Within r2SCAN+SOC, RbWCl<sub>6</sub> (11-20) in R-3m (thickness t = 14.2 Å) is found to have a work function Φ of 5.4 eV.

Within PBEsol, Ag substituting for Pd (Ag<sub>Pd</sub>) (site 1 of 3) in La<sub>2</sub>Pd<sub>4</sub>As<sub>3</sub>P in P-4m2 (1 out of 16) is found to have an electronic DOS in a window of about ±0.4 eV centered on the Fermi energy of 0.359 states/eV per atom.

B-Ta<sub>2</sub>O<sub>5</sub> (001) (thickness t = 10.7 Å) was studied in PBEsol, where its calculated minimum direct band gap equals 2.863 eV. Experimentally, bulk Ta2O5 (Amm2) has a band gap of 4.0 eV (powder, diffuse reflectance).

Pt<sub>3</sub>Ag<sub>2</sub> in R-3m was studied in PET-OMat-S (machine-learned potential), where its formation enthalpy equals 0.0 eV atom⁻¹.

Within r2SCAN+D3(BJ)-ATM, Ag<sub>2</sub>Se in Pnma is found to have a formation enthalpy of -0.1 eV atom⁻¹. In the lab, Ag2Se (P212121) shows a formation enthalpy of -9 kcal/mol (298 K).

Within mBEEF, LaLuO<sub>2</sub>Bi<sub>2</sub>S<sub>4</sub> in Imma (remark: doubtful: it includes the strain energy of another functional's geometry) is found to have a formation enthalpy of -1.8 eV atom⁻¹.

A neutral missing Mg atom (v<sub>Mg</sub>) in Mg<sub>3</sub>Y<sub>3</sub>IrAgCu in P3 (supercell size: 27 atoms) was studied in PBEsol, where its electronic DOS in a window of about ±0.4 eV centered on the Fermi energy equals 0.745 states/eV per atom.

Ti<sub>2</sub>Se<sub>3</sub> (10-11) in R-3c (thickness t = 7.8 Å) was studied in HSE06, where its electron affinity equals 4.5 eV.